First-principles data

ZnAlGaSe4 [I-4]; PET-OMAD-S (machine-learned potential); shear modulus (Hill average) 25.98 GPa; Young's modulus (Hill average) 64.33 GPa; elastic constant C11 60.46 GPa; elastic constant C12 27.04 GPa; elastic constant C13 31.67 GPa; elastic constant C33 68.14 GPa
GeBiTe3 [R-3]; LDA; volume 32.0 Å³/atom
CsGaNH [P3m1]; HSE06; calculated smallest direct gap 2.734 eV
CsAs [Cmcm]; HSE03; calculated band gap 0.00 eV
rhombohedral Sb [R-3m], +1.5% biaxial strain in the (10-10) plane; HSE12s; volume 31.7 Å³/atom; vs measured: unstrained Sb (R-3m): volume 30.21 Å³/atom (299 K, diffraction)
Al3Ga3P4Sb2 [Pmm2]; PBEsol (remark: doubtful); mean electronic relative permittivity 11.29; mean lattice thermal conductivity at 300 K 18.83 W/(m K); mean lattice thermal conductivity at 300 K with a single isotope of each element 19.16 W/(m K); long-wavelength refractive index (mean over directions) 3.360
Al2AgO3Cl [Cm]; optB88-vdW; energy of formation -2.32 eV/atom
PbHgAu2Te4 [I-42m]; vdW-DF (remark: without LO-TO splitting); top optical phonon 138 cm-1
InK2H5 [P4/mmm]; HISS; bulk modulus 17 GPa
MgTe [R-3m], -2% uniaxial strain along [11-20]; r2SCAN+D3(BJ); volume 32.6 Å³/atom; vs measured: unstrained MgTe (P63mc): volume 33.00 Å³/atom (diffraction)
AcSBr [P4/nmm]; r2SCAN+SOC; calculated band gap 3.60 eV
Ru9MoNb2 [P-3m1]; r2SCAN-L; volume 14.6 Å³/atom